Computed values

Crystal  Space group  Functional  Remark  Result  experimental value
Cs2Pa3IrO12  C2/m  r2SCAN shifted to the HSE06 gap  -  calculated E_onset − E_g 0.03 eV; lowest photon energy with direct absorption coefficient α_dir ≥ 10 μm⁻¹ 2.58 eV; α at 589 nm (direct transitions only) 7.8 per μm; η_max of an ideal 0.5 μm thick solar cell (direct transitions only) 27.7 %  -
hexagonal intermetallic Ti₂IrAl₃  P6₃/mmc  r2SCAN meta-GGA  metallic, and in good metals electrons carry most of the heat  ratio of bulk to shear moduli (K/G) 1.63; speed of longitudinal sound waves 6.47 km s⁻¹; shear-wave speed c_s 3.76 km s⁻¹; average sound speed v_avg 4.17 km s⁻¹; Debye characteristic temperature 498 K; minimum lattice thermal conductivity κ_min 1.3 W m-1 K-1  -
monoclinic K₂IrCl₄F₂  C2/m  HSE06 hybrid DFT  -  calculated smallest direct band-gap energy E_g,dir 1.76 eV  -
rhombohedral ScSnO₂ (scandium tin oxide)  R3̄m  r2SCAN meta-GGA  metallic, and in good metals electrons carry most of the heat  electronic thermal conductivity from the Wiedemann–Franz law at 300 K 62 W m-1 K-1; ratio of bulk to shear moduli (K/G) 2.21; speed of longitudinal sound waves 6.13 km s⁻¹; shear-wave speed c_s 3.26 km s⁻¹; average sound speed v_avg 3.64 km s⁻¹; Debye characteristic temperature 440 K; minimum lattice thermal conductivity κ_min 1.2 W m-1 K-1  -
tetragonal LiCa₂NpN₄ (lithium calcium neptunium nitride)  I4/mmm  r2SCAN meta-GGA  -  ΔE_hull 63 meV atom⁻¹; cohesive energy E_c 4.86 eV/atom; density 5.84 g/cm³; spin-orbit-corrected formation energy per atom -1.228 eV/atom  -
hexagonal intermetallic ScZrPd₄Ga₂  P6̄m2  r2SCAN meta-GGA  -  cell volume per atom 17.0 Å³/atom  -
monoclinic intermetallic HfCu₃Zn  P2₁/m  r2SCAN meta-GGA  -  electric field gradient V_zz at Hf 4.80 ×10²¹ V/m²; η_Q(Hf) 0.46; absolute value of eQV_zz/h at the hafnium nucleus 392 MHz; frequency of the uppermost Hf NQR line 82.0 MHz; electric field gradient V_zz at Zn 1.40 ×10²¹ V/m²; η_Q(Zn) 0.79  -
ScCoNiP2  I-4m2  r2SCAN meta-GGA  -  rigidity modulus 92.9 GPa; elastic modulus (E) 236 GPa; Poisson's ratio (μ) 0.27; density 5.83 g/cm³; bulk modulus of elasticity 169 GPa; universal elastic anisotropy index 0.19  -
Li2AgIn  F-43m  r2SCAN meta-GGA  -  K_0 49 GPa  -
Th2Ta2O9  C2221  r2SCAN meta-GGA  -  number of electrons in occupied 2p states per O atom 4.8; normalized first moment of the occupied O 2p projected density of states about the VBM -2.18 eV  -
monoclinic intermetallic FePtCu  P2₁/m  r2SCAN meta-GGA  -  magnetic moment at the Fe site 3.20 μB; magnetic moment at the Pt site 0.31 μB; magnetic moment at the Cu site 0.05 μB  -
CuCr3(PO4)4  Pm  r2SCAN+U  -  stiffness matrix element C11 171 GPa; stiffness matrix element C12 32.3 GPa; stiffness matrix element C13 57.4 GPa; stiffness matrix element C22 180 GPa; stiffness matrix element C23 23.2 GPa; stiffness matrix element C33 182 GPa  -
BiFeO3  R3m  HSE06 hybrid DFT  -  max abs(m) in Fe atomic spheres 3.93 μB  BiFeO3 (R3c): ordered moment 3.9 μB (for Fe, give or take 0.2, including the spin that spreads onto neighbouring oxygen, at 5 K, by inelastic neutron scattering, on a single crystal)
monoclinic KSr₂SbCl₈  P2/m  r2SCAN+rVV10  -  effective mass m_n* for electrons 2° away from [101] 0.46 m0; effective mass m_n* for electrons 2° away from [101̄] 8.9 m0  -
LaNiRhIn2  P4/nmm  r2SCAN meta-GGA  -  ε_2^inter(3 eV) 9.5; ε_2^inter(5 eV) 6.0  -
MgIrAuZn  Pmmm  r2SCAN meta-GGA  -  absolute value of eQV_zz/h at the zinc nucleus 13.6 MHz; frequency of the uppermost Zn NQR line 3.99 MHz  -